First-principles data

Task: estimate the PBEsol result for Ge2MoTi2 (P4/mbm, tetragonal).
Answer: ΔE_f -0.62 eV/atom

Task: estimate the PBEsol result for n = 2 Ruddlesden–Popper O7Sr3Ti2.
Answer: calculated energy gap 1.93 eV
In the lab, O7Sr3Ti2 (I4/mmm) shows a band gap of 3.14 eV (powder, UV-visible diffuse reflectance).

Q: What does r2SCAN give for Cu4Ge4Ho3 (Immm, orthorhombic)?
A: The volume is 17.2 Å3/atom.
Experimentally, it has a volume of 17.33 Å³/atom (diffraction).

Task: estimate the HSE06 result for Ba2Hf7O16 (R-3, rhombohedral).
Answer: lattice thermal conductivity along the a axis at 300 K from the Boltzmann transport equation with HSE06 3.99 W m-1 K-1, lattice contribution to the thermal conductivity along b at 300 K (Boltzmann transport, HSE06 hybrid functional) 3.99 W m-1 K-1, κ_L,c (300 K, BTE, HSE06) 5.89 W m-1 K-1, Λ_50 at 300 K (phonon BTE, HSE06) 30.4 nm, average isotopically pure lattice thermal conductivity at 300 K (BTE, HSE06) 4.63 W m-1 K-1 and relative weight of the four-phonon channel in the scattering of phonons that carry heat, from HSE06-based Boltzmann transport at 300 K 7.5 %

Q: What does a thermal average over PBEsol's bands (fitted to HSE06's) give for ilmenite-type magnesium metagermanate?
A: The m*_h,cond (HSE06 bands) is 2.828 mₑ.

Task: estimate the r2SCAN result for the (311) surface plane of rock-salt zinc oxide.
Answer: specific surface energy 1.18 J m⁻²

Q: What does Boltzmann equation in r²SCAN give for aluminum sulfide (Al2S3) (R-3c, rhombohedral)?
A: The r2SCAN BTE coherent share of κ_lat at 300 K is 4.64 %, the κ_ph anisotropy ratio (max/min, 300 K, r2SCAN-BTE) is 1.37, the smallest eigenvalue of the κ_L tensor at 300 K (r2SCAN-BTE) is 9.38 W m-1 K-1, the average relative linewidth ⟨Γ/ω⟩ at 300 K from the r2SCAN phonon Boltzmann equation is 1.16 % and the r2SCAN BTE lattice thermal conductivity at 300 K, averaged over x, y and z is 10.52 W m-1 K-1.

Q: What does r²SCAN+rVV10 give for ordered Mg0.25Cd0.75Se (I-42m, tetragonal)?
A: The bulk modulus is 53 GPa.

Q: What does r2SCAN give for SnV2O6 (P42/mnm)?
A: The max. atomic moment is 0.83 μ_B, the net magnetization is 0.25 T and the energy gain of the FM state over the most stable alternative spin configuration is 6 meV per magnetic atom.

Task: estimate the Boltzmann equation in r²SCAN result for Cu2GeS2Se (Imm2, orthorhombic).
Answer: r2SCAN BTE coherent share of κ_lat at 300 K 2.12 % and mean relative phonon linewidth at 300 K (r2SCAN) 3.1 %

Q: What does r²SCAN, from the Fermi surface give for NiBe2 (I4/mmm)?
A: The mean free-carrier plasma frequency ω_pl is 6.62 eV.

Task: estimate the r2SCAN result for the (100) surface plane of CdS4Sc2 thiospinel (remark: may be polar).
Answer: specific surface energy 0.80 J m⁻²

Q: What does r²SCAN, for the best-conducting or the mean polarisation give for HfMoSi (Pnma, orthorhombic) (remark: above a zero of ε1 at 1.13 eV that is too damped to count)?
A: The lowest plasmon energy (best-conducting or mean polarization) is 20.93 eV.

Q: What does r2SCAN give for AsIn3P2 (Cc, monoclinic)?
A: The modulus of rigidity (G) is 32 GPa and the Young's modulus is 83 GPa.

Q: What does HSE06 give for As3OSr3Ta (Pnma, orthorhombic)?
A: The calculated E_g^dir is 1.89 eV.

Task: estimate the r2SCAN result for S3TiV (P21/m, monoclinic).
Answer: width of the energy window where the principal components of Re ε differ in sign 0.00 eV, CIELAB chroma C*_ab 7, perceptual lightness L* 59, colour coordinate a* 5, CIE b* -4 and flat-surface solar absorptance 64 %

Task: estimate the r2SCAN result for yttrium platinum bismuthide (YPtBi) (F-43m, cubic).
Answer: bulk modulus 97 GPa

Q: What does r²SCAN+rVV10 give for HgSSn (Cmme, orthorhombic)?
A: The volume is 24.9 Å3/atom.

Q: What does r2SCAN give for O5RaTi2 (C2, monoclinic)?
A: The D_calc is 6.35 g/cm^3, the decomposition energy (negative if stable) is 10 meV per atom and the atomization energy per atom is 6.46 eV/atom.

Q: What does r²SCAN+rVV10 give for the (010) surface plane of In2STe2 (Cc, monoclinic)?
A: The valence band maximum below the vacuum level is 5.59 eV.

Q: What does HSE06 give for CaFeO14P4V (P1, triclinic) (remark: without scattering by spins, k-mesh untested)?
A: The lattice thermal conductivity along the a axis at 300 K from the Boltzmann transport equation with HSE06 is 4.06 W m-1 K-1, the lattice contribution to the thermal conductivity along b at 300 K (Boltzmann transport, HSE06 hybrid functional) is 3.70 W m-1 K-1, the κ_L,c (300 K, BTE, HSE06) is 2.47 W m-1 K-1, the average isotopically pure lattice thermal conductivity at 300 K (BTE, HSE06) is 3.37 W m-1 K-1 and the κ_L along the highest-κ_L direction (BTE, HSE06, 300 K) is 4.11 W m-1 K-1.

Q: What does AMSET without the carriers' screening of phonons (r²SCAN's bands fitted to HSE06's, with spin-orbit coupling) give for CdAlSbTe (R3m)?
A: The Fröhlich scattering fraction for holes in the impurity-free crystal at 600 K is 92 %, the p-type power factor anisotropy at 600 K (AMSET, best-axis peak over worst-axis value at the same doping) is 1.2, the p-type PF_max (AMSET, best axis, 600 K) is 17.3 μW/(cm K²), the AMSET electrical conductivity at 600 K for a hole concentration of 10¹⁹ cm⁻³ is 69 S/cm and the μ_h (p = 10¹⁹ cm⁻³, 600 K, AMSET) is 43 cm2/V·s.

Task: estimate the Boltzmann equation in r²SCAN+rVV10 result for As2SeTe2 (R-3m, rhombohedral) (remark: relaxed again to a volume 8% larger than its try's).
Answer: mean relative phonon linewidth at 300 K (dispersion-corrected r2SCAN) 11.8 %

Task: estimate the r2SCAN result for GaHfZn2 (P4/mmm, tetragonal).
Answer: volume 16.0 Å3/atom